Computed values

At the PBE+D3(BJ) level, Sb_Bi in tetragonal PdBi2 (doped at 1 in 18, biaxially strained by -1.2% in the (001) plane) shows an electronic density of states near the Fermi level (within about 0.4 eV) of 0.391 states/eV per atom.
At the optB86b-vdW level, a (100) film of TiSi (thickness ≈ 7 Å, Zr substituted for the outermost Ti) shows a vacuum work function of 3.73 eV.
According to MACE-MPA-0 (machine-learned potential), SnTiO4 in P2_1/c has a ΔE_f of -2.35 eV per atom.
According to r2SCAN meta-GGA, GaIn2AsSb2(11-20) in P3m1 (film thickness 6.6 Å) has an average nearest-neighbor distance ⟨d_NN⟩ of 2.650 Å, a slab thickness between the outermost nuclei of 5.229 Å and a closest atom–atom distance of 2.618 Å.
According to HSE06@PBE, a neutral O vacancy in GeO in P4/nmm (32-atom cell) has a calculated widest band gap in the vicinity of the Fermi level of 0.674 eV and a calculated energy gap between occupied and unoccupied states of 0.674 eV.
At the PBE+D3 level, GeS2 in P4_2/nmc shows a V/N of 22.9 A^3/atom. When GeS2 (I-42d) is measured, the volume is 22.88 Å³/atom (diffraction).
At the MACE-MPA-0 (machine-learned potential) level, zinc-blende CdS shows a VRH shear modulus G of 14.18 GPa, a modulus of elasticity (Hill average) of 38.97 GPa, an elastic constant C11 of 60.13 GPa, an elastic constant C12 of 47.02 GPa, an elastic constant C44 of 23.63 GPa and a ν_VRH of 0.374. Experiment gives CdS (P63mc) a Young's modulus of 45 GPa and a Poisson's ratio of 0.364 (isotropic average of measured elastic constants). Experiment gives CdS (hexagonal, P63mc) a shear modulus of 15 GPa (293 K, polycrystal average from single-crystal data).
At the SevenNet-0 (machine-learned potential) level, NiBi2 in C2/m shows a V/N of 23.9 A^3/atom.
At the GLLB-SC level, InP(110) (film thickness 8.3 Å) shows a calculated min. direct gap of 2.419 eV. As measured, bulk InP (F-43m) has a band gap of 1.42 eV.
At the r2SCAN meta-GGA level, Ta2TiC3 in Immm shows a ΔE_f of -0.89 eV per atom.
According to DFT (PBEsol), neutral V_As in Hf3As2S3 in P-62m (24-atom supercell) has an electronic density of states near the Fermi level (within about 0.4 eV) of 0.230 states/eV per atom.
At the DFT (PBEsol) level, 2H-GaAs(10-10) (film thickness 13.7 Å) shows an IP of 4.83 eV. Experimentally, GaAs (phase not stated) has an ionisation energy of 5.47 eV (photothreshold).
According to r2SCAN meta-GGA, WMo2Hf3N6 in P-62m has a V/N of 10.8 A^3/atom.
According to rev-vdW-DF2, Mo3TaS5Se3 in P3m1 has a lattice parameter along the a axis of 3.255 Å and a lattice parameter c of 25.06 Å.
At the DFT (PBEsol) level, L10 PtFe(110) (film thickness 11.4 Å) (remark: doubtful) shows a spin polarisation of the electronic states near the Fermi level of -41.07 %.
At the DFT-LDA level, C49 TiSi2 in Cmcm shows an electronic density of states near the Fermi level (within about 0.2 eV) of 0.255 states/eV per atom.
According to MACE-MPA-0 (machine-learned potential), Ca2MgNi3H9 in P-3m1 has a shear sound speed (polycrystalline) of 3.657 km/s and a Debye temperature from elastic wave velocities of 595.6 K.
At the PBE+D3(BJ) level, ordered Sb2Te1.25S1.75 in Pm shows a ΔE_f of -0.23 eV per atom.
At the HSE06 hybrid DFT level, neutral V_N (site 4 of 8) in ZnMg3Si4N8 in P1 (32-atom supercell) shows a calculated widest band gap in the vicinity of the Fermi level of 1.853 eV, a calculated energy gap between occupied and unoccupied states of 1.354 eV, a total spin magnetic moment of the cell of 1 μB and a maximum spin magnetic moment on a single atom of 0.068 μB.
According to MACE-MPA-0 (machine-learned potential), Nb2Ta2SSe7 in Cm (remark: doubtful: it includes the strain energy of another functional's geometry) has a ΔE_f of -0.81 eV per atom.
According to DFT (PBE), Al_Ge in β-Ge3N4 (1 out of 12) has a substitutional energy of -1.34 eV.
At the DFT (PBEsol) level, Zn12SeSTe10 in P1 shows a ΔE_f of -0.44 eV per atom.
At the DFT-LDA level, ordered TaAs0.5P0.5 in Pc (remark: doubtful: it includes the strain energy of another functional's geometry) shows a ΔE_mix vs. I41md TaAs and I41md TaP of 17.12 meV/atom.
According to DFT (PBEsol), ε-FeSi(001) in P2_13 (film thickness 6.6 Å) has a maximum spin magnetic moment on a single atom of 1.568 μB.
According to PBE+D3(BJ), Sb_Te (site 4 of 5) in ordered WSe0.75Te1.25 in Pm (20% Sb doping) (remark: doubtful) has a lattice parameter c of 13.25 Å.
At the DFT (PBEsol) level, Ga_Ge in TiSrGeO5 in P2_1/c (1 out of 4) (remark: doubtful) shows a total spin magnetic moment of the cell of 1 μB.
At the MACE-MPA-0 (machine-learned potential) level, Ta_Hf in ordered Hf0.5Ti0.5O2 in P2_12_12 (1 out of 4) shows a substitutional energy of 1.65 eV.
According to DFT-LDA, CaHBr in P4/nmm has a ΔE_f of -1.62 eV per atom.
According to WC+SOC, Ag2Li(0001) in P-3m1 (film thickness 6.9 Å) has an electronic density of states near the Fermi level (within about 0.2 eV) of 0.317 states/eV per atom.
At the DFT (PBE) level, ordered InP0.5Sb0.5 in P3m1 shows a V/N of 31.3 A^3/atom.
According to PET-OMat-S (machine-learned potential), Ru5Si3(100) in Pbam (film thickness 5.2 Å) has a γ_surf of 2.41 J/m².
At the MACE-MPA-0 (machine-learned potential) level, SnSi5 in P2/m shows a VRH shear modulus G of 37.67 GPa, a modulus of elasticity (Hill average) of 97.10 GPa, a highest Gamma-point phonon wavenumber of the calculated cell of 425.3 cm-1, a ν_VRH of 0.289, a Vickers hardness (empirical model) of 5.688 GPa and an aggregate compressional wave velocity V_P of 6.330 km/s.